First-principles data

With r²SCAN+D3(BJ), we obtain for Ba2Bi3SbO8 (Cm) a calculated band gap of 3.17 eV.
With DFT-LDA, we obtain for the HgZn2SSe2(1 0 0) surface (I-4m2) (8.0 Å thin film) a calculated band gap of 0.94 eV.
Calculations on CsLiS (P2_1/m) with MGGAC yield a calculated band gap of 3.35 eV.
With HSE, we obtain for the KLuO2(11-20) surface (R-3m) (5.0 Å thin film) a calculated band gap of 2.77 eV.
In experiments on Ag2GeS3 (Cmc21), the optical gap is 2.04 eV (extrapolated as for an indirect gap, at an unstated temperature, by diffuse reflectance, on a polycrystalline sample). With HSE, we obtain for the Ag2GeS3(1 0 0) surface (Imm2) (3.8 Å thin film) a calculated band gap of 2.92 eV.
Calculations on the BaMoSbO6(11-20) surface (P312) (10.8 Å thin film) with HSE (remark: doubtful: the cells may differ in a second way, such as a distortion that only some of them made, so their differences needn't come from the stated change) yield a calculated band gap of 2.87 eV.
With HSE, we obtain for the Sr2AlGeP(0 1 0) surface (P2_1/m) (16.9 Å thin film) a calculated band gap of 0.81 eV.
Calculations on the In2SeS(1 1 0) surface (Pmn2_1) (7.6 Å thin film) with r²SCAN+D4 yield a calculated band gap of 1.20 eV.
With HSE, we obtain for the Mg3La4Y(1 1 0) surface (P4/mmm) (13.6 Å thin film) a calculated band gap of 0.00 eV.
With HSE06+D3, we obtain for a two-dimensional crystal of Y2CI2 (P-3m1) (3 monolayers) a calculated band gap of 1.17 eV.
In experiments on bulk Bi2Se2Te (alloy, R-3m), the band gap is 0.25 eV (ARPES at 10-80 K). With HISS, we obtain for a two-dimensional crystal of Bi2Se2Te (R3m) (1 layer thick) a calculated band gap of 1.58 eV.
With HSE12, we obtain for PbTe3 (P4/nmm) a calculated band gap of 0.00 eV.
Calculations on the Rb2AgVSe4(1 0 0) surface (Fddd) (7.4 Å thin film) with HISS yield a calculated band gap of 0.77 eV.
With HSE, we obtain for the Fe2Ga3(0001) surface (P-3m1) (9.8 Å thin film) a calculated band gap of 0.00 eV.
With WC, we obtain for Mg2CdHgSe4 (I-4) a calculated band gap of 1.18 eV.
Calculations on ZrIrCuAl (F-43m) with HSEsol yield a calculated band gap of 0.00 eV.
Calculations on Pt4Ag2Se3S3 (P3m1) with TPSS yield a calculated band gap of 0.20 eV.
With HISS, we obtain for the Sr2Pt2Al3(0 0 1) surface (C2/m) (19.4 Å thin film) a calculated band gap of 0.00 eV.
With HSE, we obtain for SnSeTe (Pnma) a calculated band gap of 0.00 eV.
With r²SCAN, we obtain for the (110) surface of PdNi3 (P4/mmm) (3.6 Å film) a calculated band gap of 0.00 eV.
Experimentally, bulk U2Pt2In (U3Si2 type, P4/mbm) has a band gap of 0 eV (a metal, no gap). Calculations on the U2Pt2In(1 0 0) surface (P4/mbm) (7.7 Å thin film) with HSE (remark: not the ground state) yield a calculated band gap of 0.00 eV.
With SCAN+rVV10, we obtain for MgCdSe2 (I-42d) a calculated band gap of 1.99 eV.
With HSE, we obtain for a (001)-oriented film of ZrTiSn (thickness ≈ 8 Å, indices referred to the ordered cell, Pb substituted for the outermost Sn) a calculated band gap of 0.00 eV.
With HISS, we obtain for LaCuO3 (P2_1/c) a calculated band gap of 3.42 eV.
With DFT-LDA, we obtain for a two-dimensional crystal of PbCdSn2S4 (Pm) (2 monolayers) a calculated band gap of 0.00 eV.
With r²SCAN, we obtain for SrSnS2F (P4/nmm) a calculated band gap of 0.00 eV.
Calculations on the (100) surface of Fr2HgF2Cl2 (I4/mmm) (12.4 Å film) with HSE yield a calculated band gap of 3.54 eV.
With r²SCAN+D3(BJ), we obtain for TiSn2S2Te4 (C2/m) a calculated band gap of 0.00 eV.
With r²SCAN+D4, we obtain for the (010) surface of AgBi2O3F (P21/m) (3.5 Å film) a calculated band gap of 2.72 eV.
With HSE, we obtain for the MgYPt4Al2(11-20) surface (R-3m) (10.7 Å thin film) a calculated band gap of 0.00 eV.
Calculations on the LaPd2Ga(11-20) surface (R-3m) (4.4 Å thin film) with r²SCAN yield a calculated band gap of 0.00 eV.
With DFT-LDA, we obtain for the BaPdCuGa2(1 1 0) surface (P4/nmm) (10.9 Å thin film) a calculated band gap of 0.00 eV.